Calculated properties

We ran PBEsol on a 2D slab of As2Se3 (+1.6% in-plane biaxial strain) and found that its average nearest-neighbor distance is 2.404 Å, its separation of the outermost nuclei along the surface normal is 2.920 Å, its d_min(Se–first shell) is 2.388 Å and its longest center-to-vertex distance in the Se coordination polyhedron is 2.470 Å.
We ran PBE on CsK3Hg4Sb4 (P2/m) (+4.5% uniaxial strain along [100]) and found that its longest center-to-vertex distance in the Hg coordination polyhedron is 2.906 Å and its average lateral strain is -1.185 %.
We ran PBE on Sc2AlN3 (Immm) and found that its calculated Eg is 0.48 eV.
When CaCoO2 (P4/mmm) (under uniaxial strain of +1.6% in the [100] direction) is calculated with PBE, the mean atomic volume is 11.8 Å3/atom.
We ran LDA on Eu4Ag3InAs4 (P-6m2) (at 1 GPa) and found that its lattice parameter a is 4.457 Å, its unit-cell edge length c is 15.16 Å, its calculated density is 8.568 g/cm3, its average nearest-neighbor distance is 2.761 Å, its d_min(As–first shell) is 2.573 Å and its longest center-to-vertex distance in the As coordination polyhedron is 2.576 Å.
When ordered Sc0.25Ga0.5Al0.25N (Pm) is calculated with PBEsol (remark: doubtful), the reciprocal of the direction-averaged inverse hole effective mass is 2.401 m₀.
We ran LDA on TlMnLaMoO6 (F-43m) (keeping the TlMgLaMoO6 lattice) and found that its magnetization M is 0.38 μB per atom.
When DyCo5Ni4Ge4 (I4/mcm) is calculated with PBE, the mean atomic volume is 13.0 Å3/atom.
When ordered Sn0.5Ge0.25Si0.25O2 (Cmm2) (ε = -4.5% along [001], all other strain components zero) is calculated with SevenNet-0 (machine-learned potential), the strain energy is 33.01 meV/atom and the uniaxial normal stress (compression negative) is -23.34 GPa.
We ran PET-MAD-S 1.6 (machine-learned potential) on MgCdGa (I-4m2) and found that its formation enthalpy is 0.15 eV atom⁻¹.
When Ti (Fm-3m) is calculated with PET-OMAD-S (machine-learned potential), the mean atomic volume is 16.7 Å3/atom. Measurements on Ti (P63/mmc) find a volume of 17.64 Å³/atom (diffraction).
We ran MS2 on ordered MgSn0.75Si0.25N2 (P3m1) (remark: doubtful: it includes the strain energy of another functional's geometry) and found that its formation enthalpy is -0.48 eV atom⁻¹.
We ran PBE+D3(BJ) on CuP2SbSe6 (P-31c) (-0.8% biaxial strain in the (11-20) plane) and found that its strain energy is 0.498 meV/atom and its average in-plane normal stress (+ tensile, − compressive) is -0.420 GPa.
We ran PBEsol on TiNbC2 (R-3m) and found that its calculated Eg is 0.00 eV.
When GaAlO3 (R32) (R32-ordered, unlike-pair fraction 75%) is calculated with PBEsol, the energy relative to the R3c ordering is 6.940 meV/atom.
When AlNiCu (I4mm) is calculated with MACE-MPA-0 (machine-learned potential), the formation enthalpy is -0.36 eV atom⁻¹.
We ran PBE on KNaInHg (P4/nmm) and found that its formation enthalpy is -0.10 eV atom⁻¹.
When InAl3O6 (Cm) (+0.8% biaxial strain in the (010) plane) is calculated with PBEsol, the mean atomic volume is 10.8 Å3/atom.
We ran r2SCAN on Li4MnVO6 (C2/c) and found that its magnetization M is 0.33 μB per atom.
We ran PBE+D4 on orthorhombic Ba2SiO4 (Pnma) (+0.75% biaxial strain in the (010) plane) and found that its calculated minimum direct band gap is 4.946 eV.
When a 2D slab of PbBi2Te4 is calculated with HSE06, the EA is 4.35 eV.
When CaF2 (Fm-3m) (biaxially strained by -2% in the (001) plane) is calculated with PBE+D3(BJ), the strain energy is 6.503 meV/atom and the average in-plane normal stress (+ tensile, − compressive) is -3.841 GPa.
When Sn5Ge11 (Pmm2) (+1.5% biaxial strain in the (010) plane) is calculated with PBEsol, the longest center-to-vertex distance in the Sn coordination polyhedron is 2.673 Å and the lattice strain perpendicular to the (010) planes is -0.909 %.
We ran PBEsol on α-NiS (P63/mmc) (+2.4% biaxial strain in the (0001) plane) and found that its electronic density of states near the Fermi level (within about 0.2 eV) is 0.671 states/eV per atom, its mean Fermi velocity ⟨vF⟩ is 3.635 10⁵ m/s, its strain energy is 11.13 meV/atom and its average in-plane normal stress (+ tensile, − compressive) is 5.846 GPa.
We ran PBE on Ta2VC3 (P-6) (keeping the Ta2VN3 lattice) and found that its electronic density of states near the Fermi level (within about 0.2 eV) is 0.605 states/eV per atom.
We ran MACE-MPA-0 (machine-learned potential) on ordered GeZr0.5Ti0.5O3 (Amm2) (remark: without LO-TO splitting) and found that its top zone-centre optical mode is 879 cm⁻¹.
We ran PBE+U on K2NiInF7 (Ima2) and found that its lattice parameter a is 10.97 Å, its cell length b is 8.223 Å and its unit-cell edge length c is 7.781 Å.
We ran PBE on Mg2Ga2O5 (P2_1/m) and found that its formation enthalpy is -2.23 eV atom⁻¹.
We ran r2SCAN on CuMn5O8 (I-4m2) and found that its calculated gap between occupied and unoccupied bands at the sampled k-points (may overestimate the band gap, reported as 0 below 0.1 eV) is 0.00 eV.
When SnPtS2Se2 (P-3m1) is calculated with LAK, the reciprocal of the direction-averaged inverse hole effective mass is 0.802 m₀.
We ran r2SCAN+D3(BJ)-ATM on Na3AuI4 (R-3m) and found that its electron effective mass is 0.65 m₀.
We ran LDA on TiTaAl2 (C2/m) and found that its incompressibility is 149 GPa.